Computed values

Within MACE-MPA-0 (machine-learned potential), Ga4NP2Sb [P3m1] is found to have an elastic constant C44 of 25.34 GPa, a Poisson's ratio (Hill average) of 0.335, a Vickers hardness (empirical estimate) of 3.366 GPa, a longitudinal speed of sound in a polycrystal of 4.303 km/s, a transverse speed of sound in a polycrystal of 2.143 km/s and an elastic Debye temperature of 262.1 K. Within BEEF-vdW, CaF2-type NiSi2 (+3% strain applied along the [110] axis) is found to have a density of states within about 0.2 eV of the Fermi level of 0.306 states/eV per atom, a mean Fermi velocity of 6.817 10⁵ m/s, a Drude plasma energy (mean over directions) of 5.673 eV, a resistivity times mean free path, ρλ (mean over directions) of 12.47 10⁻¹⁶ Ω m², an energy relative to the unstrained cell of 4.482 meV/atom and a uniaxial stress, positive in tension of 3.518 GPa. As measured, unstrained NiSi2 (Fm-3m) has a plasma energy of 4.6 eV (Drude fit to optical constants). TaTi5C3 [P31m] was studied in r2SCAN (remark: without LO-TO splitting), where its highest zone-center phonon equals 667 cm-1. Ba2SrCa [Cmm2] was studied in PBEsol (remark: doubtful), where its resistivity at 300 K equals 55.2 μΩ cm.